DFT results

We ran PBE+D2 on rock-salt ZnO [Fm-3m] and found that its calculated smallest direct gap is 2.161 eV. When ZnO (P63mc) is measured, the band gap is 3.4 eV (0 K).
We ran HSE03 on tetragonal Ge1 O4 Zr1 [No. 115] and found that its calculated smallest direct gap is 2.107 eV.
We ran HSE03 on orthorhombic Cr1 Mg2 O8 Se1 [No. 38] (using the Mg₂CrWO₈ cell parameters) and found that its calculated smallest direct gap is 3.557 eV.
When trigonal C5 Hf2 Si3 [No. 156] (+3% biaxial strain parallel to (112̄0)) is calculated with HSE06@PBE, the calculated smallest direct gap is 1.858 eV.
When ferroelectric LiTaO₃ [No. 161] (uniaxial strain ε = -1.6% along [0001]) is calculated with HSE06@PBE, the calculated smallest direct gap is 5.789 eV. As measured, unstrained LiTaO3 (R3c) has a smallest direct gap of 4.9 eV (298 K).
We ran PBE0@PBE on beta-Si3N4 [P63/m] and found that its calculated smallest direct gap is 6.705 eV. As measured, Si3N4 (cubic spinel, Fd-3m) has a band gap of 4.8 eV (powder, soft X-ray absorption and emission spectroscopy).
When W2SSe3 [P3m1] is calculated with LDA, the calculated smallest direct gap is 1.310 eV.
When trigonal S7 Se1 W4 [No. 156] (shear strain of +5.4% between the [11̄00] and [0001] directions) is calculated with PBE+D3(BJ), the calculated smallest direct gap is 1.386 eV.
We ran HSE06@PBE on KLaHf2O6 [Amm2] and found that its calculated smallest direct gap is 5.673 eV.
When hexagonal Cl2 I1 K3 [No. 187] is calculated with HSE06@PBE, the calculated smallest direct gap is 4.285 eV.
We ran GGA-PBE on rhombohedral Al1 In1 N4 Sc2 [No. 166] (+2.4% biaxial strain parallel to (0001)) and found that its calculated smallest direct gap is 2.288 eV.
We ran r²SCAN on chalcopyrite InGaP2 [I-42d] (+3% biaxial strain in the (001) plane) and found that its calculated smallest direct gap is 1.279 eV. In experiments on unstrained Ga0.5In0.5P (alloy, F-43m), the band gap is 1.92 eV (298 K, totally disordered alloy, near 1:1 Ga:In).
When 1T-HfSe₂ (-0.8% biaxial strain parallel to (0001)) is calculated with B3PW91, the calculated smallest direct gap is 2.527 eV. Measurements on unstrained HfSe2 (1T, P-3m1) find a smallest direct gap of 2.02 eV (reflectivity).
When monoclinic Pt1 Se4 Zr1 [No. 10] (shear strain of +1.12% between the [001] and [010] directions) is calculated with rev-vdW-DF2 (remark: doubtful: the gap is so narrow that the bands may be crossed or inverted), the calculated smallest direct gap is 0.488 eV.
When tetragonal F1 O2 Ta1 [No. 131] (at 1.5 GPa) is calculated with revPBE, the calculated smallest direct gap is 2.544 eV. As measured, F1 O2 Ta1 (Pm-3m) at ambient pressure has an optical gap of 4.1 eV (powder, diffuse reflectance).
We ran GLLB-SC on monoclinic O4 Si1 Sn1 [No. 7] (+4.5% biaxial strain parallel to (001)) and found that its calculated smallest direct gap is 6.436 eV.
When orthorhombic Br3 Cu2 Tl1 [No. 63] (using the CsCu₂Br₃ cell parameters) is calculated with HSEsol, the calculated smallest direct gap is 2.981 eV.
We ran HSE on wolframite-type ScTaO₄ and found that its calculated smallest direct gap is 5.796 eV.
When cubic I3 Pb1 Tl1 [No. 221] (at 6 GPa) is calculated with GGA-PBE, the calculated smallest direct gap is 0.492 eV. In experiments on I3 Pb1 Tl1 (Cmcm) at ambient pressure, the band gap is 2.3 eV.
When tetragonal In1 N4 Sc2 Y1 [No. 119] (uniaxial strain ε = -1% along [110]) is calculated with GLLB-SC, the calculated smallest direct gap is 2.304 eV.
When RbNaO [P4/nmm] is calculated with HSE06@PBE, the calculated smallest direct gap is 2.297 eV.
We ran WC on monoclinic Cd1 Ge2 N4 Sn1 [No. 8] (using the SnZnGe₂N₄ cell parameters) and found that its calculated smallest direct gap is 0.642 eV.
When orthorhombic Mo1 Se8 W3 [No. 25] (uniaxial strain ε = +3.6% along [010]) is calculated with HSE06@PBE, the calculated smallest direct gap is 1.537 eV.
When orthorhombic Mo3 S8 W1 [No. 25] (-1.6% biaxial strain parallel to (010)) is calculated with HSE06@PBE, the calculated smallest direct gap is 1.788 eV.
We ran HSE on β-CuAlO₂ (+3% biaxial strain parallel to (010)) and found that its calculated smallest direct gap is 2.115 eV.
When tetragonal Ce1 O2 [No. 136] is calculated with LDA, the calculated smallest direct gap is 2.283 eV. In the lab, Ce1 O2 (cubic fluorite, Fm-3m) shows a smallest direct gap of 3.27 eV (powder, UV-vis absorption).
When orthorhombic O4 Si1 Zr1 [No. 44] is calculated with GGA-PBE, the calculated smallest direct gap is 4.877 eV.
When tetragonal Hf1 O6 Pb2 Ti1 [No. 99] is calculated with SCAN, the calculated smallest direct gap is 3.191 eV.
When rhombohedral Ge1 Mg2 O6 Ti1 [No. 146] (-2.4% biaxial strain parallel to (101̄0)) is calculated with GGA-PBE, the calculated smallest direct gap is 3.271 eV.
We ran HSEsol on tetragonal Ba2 O6 Sn1 Ti1 [No. 99] (+1% biaxial strain parallel to (001)) and found that its calculated smallest direct gap is 4.111 eV.
When trigonal Al4 S1 Se2 Te1 [No. 156] is calculated with PBE0, the calculated smallest direct gap is 2.796 eV.
We ran r2SCAN0 on monoclinic Hf1 N2 O1 Si1 [No. 4] (using the GeSiN₂O cell parameters) and found that its calculated smallest direct gap is 5.795 eV.